Calculated properties

Experiment gives FeGaO3 (rhombohedral, R3c) a band gap of 2.26 eV (film, nanostructure, UV-vis absorption). According to HSE06 hybrid DFT, orthorhombic gallium ferrite has a computed smallest direct band-gap energy Eg,dir of 3.85 eV.
At the r²SCAN+rVV10 level, Rb7AuO2I2 (Imm2) shows a computed smallest direct band-gap energy Eg,dir of 1.02 eV and a computed band gap with SOC of 0.86 eV.
Experiment gives MgSb2O6 (P42/mnm) an optical gap of 4.3 eV (powder, optical) and a band gap of 4.05 eV (powder, UV-vis diffuse reflectance). According to HSE06 hybrid DFT, MgSb2O6 (P42/mnm) has a computed smallest direct band-gap energy Eg,dir of 3.20 eV, a computed band gap with SOC of 3.21 eV and a computed minimum direct band gap with spin-orbit coupling of 3.21 eV.
According to HSE06 hybrid DFT, In₂Zn₃Te₆ (R3) has a computed smallest direct band-gap energy Eg,dir of 1.56 eV, a computed band gap with SOC of 1.25 eV and a computed minimum direct band gap with spin-orbit coupling of 1.25 eV.
At the r²SCAN+rVV10 level, BiCdBa₂Sb (Cmc2₁) shows a computed smallest direct band-gap energy Eg,dir of 0.56 eV and a computed band gap with SOC of 0.30 eV.
According to HSE06 hybrid DFT, SrRhF5 (P21/c) has a computed smallest direct band-gap energy Eg,dir of 3.81 eV and a computed band gap with SOC of 3.75 eV.
According to HSE06 hybrid DFT, Ba₂K₁₄O₉ (P3̄) has a computed smallest direct band-gap energy Eg,dir of 2.91 eV and a computed band gap with SOC of 2.83 eV.
At the r2SCAN meta-GGA level, CoSnS (P21/c) shows a computed smallest direct band-gap energy Eg,dir of 0.53 eV and a computed band gap with SOC of 0.21 eV.
At the HSE06 hybrid DFT level, C₅H₁₁Cl₂O₃V (P1̄) shows a computed smallest direct band-gap energy Eg,dir of 3.44 eV and a computed band gap with SOC of 3.41 eV.
At the HSE06 hybrid DFT level, KPrS₂O₈ (P1̄) (remark: 4f levels left out) shows a computed smallest direct band-gap energy Eg,dir of 7.50 eV.
According to HSE06 hybrid DFT, Eu₂Sr₂SbAsO (I4mm) has a computed smallest direct band-gap energy Eg,dir of 0.77 eV.
According to HSE06 hybrid DFT, LaZnInSe3 (P21/m) has a computed smallest direct band-gap energy Eg,dir of 2.20 eV and a computed band gap with SOC of 2.01 eV.